Computed values

| compound | symmetry | case | method | remark | result | lab value |
|---|---|---|---|---|---|---|
| B1 scandium mononitride | - | [111] axis strained by +4.5%, remaining dimensions unchanged | SOGGA | without LO-TO splitting | highest zone-center phonon 277 cm⁻¹ | ScN (Fm-3m): highest zone-centre phonon = 340.7 cm⁻¹ (film, spectroscopic ellipsometry) |
| tetragonal Hg₂Mg₂Se₃Te | P4̄m2 | - | HSE06 | - | computed band gap 0.99 eV | - |
| cubic nickel monogermanide | P2₁3 | using the NiSi cell parameters | HSE06 | - | density of states within about 0.2 eV of the Fermi level 0.219 states/eV per atom | - |
| tetragonal VGeAs | I4mm | - | HSEsol | - | volume 14.0 Å³ per atom | - |
| rhombohedral Zn₂SeTe | R3m | - | PET-MAD-S 1.6 (machine-learned potential) | without LO-TO splitting | highest zone-center phonon 224 cm⁻¹ | - |
| tetragonal vanadium ruthenium germanide (V₅RuGe₂) | P4̄m2 | - | PBEsol | - | phonon-limited resistivity at 300 K 59.0 μΩ cm | - |
| trigonal Sn₂Ge₇Si₃ | P3m1 | - | GFN1-xTB (tight binding) | - | lowest optical phonon at the zone centre (negative if imaginary) 25.19 cm⁻¹ | - |
| tetragonal Mg₄Co intermetallic | I4/m | - | PBEsol | - | elastic constant C33 122.2 GPa; elastic constant C44 52.94 GPa; Poisson's ratio (Hill average) 0.217; longitudinal speed of sound in a polycrystal 5.841 km/s; transverse speed of sound in a polycrystal 3.513 km/s; elastic Debye temperature 439.1 K | - |
| orthorhombic Ti₂Al₂CN | Imm2 | - | MACE-MPA-0 (machine-learned potential) | - | volume 12.0 Å³ per atom | - |
| tetragonal Sc₂AuIn intermetallic | P4/mmm | - | r2SCAN | - | volume 20.9 Å³ per atom | - |
| tetragonal platinum palladium germanide (PtPdGe₄) | P4/mmm | using the PtPdSn₄ cell parameters | r2SCAN | - | lowest optical phonon at the zone centre (negative if imaginary) 25.73 cm⁻¹ | - |
| monoclinic AlBN₂ | Cm | under 3 GPa | r2SCAN+rVV10 | - | longest distance from N to its first shell of neighbours 1.504 Å; change in volume -1.329 % | - |
| tetragonal gold oxide (AuO) | P4₂/mmc | - | r2SCAN | - | density of states within about 0.2 eV of the Fermi level 0.348 states/eV per atom; mean Fermi velocity 4.394 10⁵ m/s | - |
| trigonal Sc₃Te₂Se | P3̄m1 | - | r2SCAN | - | formation energy -1.45 eV per atom | - |
| Sr2Au2InAg | P1 | - | PBEsol | - | density of states within about 0.4 eV of the Fermi level 0.525 states/eV per atom; highest zone-centre vibration of the computed cell 147.5 cm⁻¹; energy of mixing from SrAuAg and SrAuIn in the C2/m structure 13.65 meV/atom | - |
| orthorhombic Pb₄SSe₂Te | Cmmm | - | r2SCAN | - | bulk modulus 50 GPa | - |
| LiCo2GaS4 | I-42m | - | mBJ | - | magnetic moment 0.00 μB per atom | - |
| rhombohedral ScZrPSe | R3m | - | r2SCAN | doubtful | phonon-limited resistivity at 300 K 48.7 μΩ cm | - |
| tetragonal zirconium nitride (Zr₂N) | I4₁/amd | under biaxial strain of +1.5% in the (001) plane | PBEsol | - | density of states within about 0.2 eV of the Fermi level 0.451 states/eV per atom; energy relative to the unstrained cell 8.234 meV/atom; mean in-plane stress, positive in tension 5.266 GPa | - |
| tetragonal Ba₂Li₂CoO₂Se₂ | I4/mmm | - | rVV10 | - | density of states within about 0.2 eV of the Fermi level 0.305 states/eV per atom; spin polarisation near the Fermi level -77.57 %; largest spin moment on one atom 1.913 μB | - |
| CrRu2Ga | Fm-3m | - | r2SCAN | doubtful | mean distance to the nearest neighbour 2.581 Å; lattice constant a 5.960 Å; mean distance from the Ru site to its 8 nearest neighbours 2.581 Å | - |
| orthorhombic V₅Cu intermetallic | Cmmm | - | r2SCAN+D3(BJ)-ATM | - | formation energy 0.07 eV per atom | - |
| cubic cesium sodium iridium chloride (Cs₂NaIrCl₆) | Fm3̄m | [110] axis strained by +1.6%, remaining dimensions unchanged | PBEsol | without LO-TO splitting | highest zone-center phonon 332 cm⁻¹ | - |
| tetragonal K₂TlPO₄ | I4̄2m | - | SevenNet-l3i5+D3(BJ) (machine-learned potential) | - | lowest optical phonon at the zone centre (negative if imaginary) -67.87 cm⁻¹ | - |
| monoclinic lutetium scandium tantalum oxide (LuScTa₂O₈) | P2 | - | LDA | - | bulk modulus 152 GPa | - |
| tetragonal B₄P₂AsSb | P4̄m2 | [001] axis strained by -4.5%, remaining dimensions unchanged | r2SCAN | - | energy relative to the unstrained cell 26.54 meV/atom; uniaxial stress, positive in tension -13.91 GPa | - |
| orthorhombic Ag₂PtCu₂Al₃ intermetallic | Cmm2 | using the Ir₂PtCu₂Al₃ cell parameters | HSE06 | - | computed band gap 0.00 eV | - |
| rhombohedral Be₅STe₄ | R3m | under biaxial strain of +2% in the (101̄0) plane | HSE06 | - | computed band gap 2.25 eV | - |
| orthorhombic Sn₅Ge₂Si₃ | Imm2 | - | PBEsol | - | density of states within about 0.2 eV of the Fermi level 0.127 states/eV per atom | - |
| BeCd5Te6 | R3 | - | r2SCAN | - | electron effective mass 0.12 electron masses | - |
| tetragonal rubidium lithium gallium sulfide (RbLiGa₂S₄) | I4̄ | under biaxial strain of +1% in the (100) plane | HSE06 | - | lowest optical phonon at the zone centre (negative if imaginary) 47.29 cm⁻¹ | - |
| monoclinic copper indium ditelluride | Cm | - | PET-OMAD-S (machine-learned potential) | - | volume 29.6 Å³ per atom | CuInTe2 (I-42d): volume = 29.33 Å³/atom (diffraction) |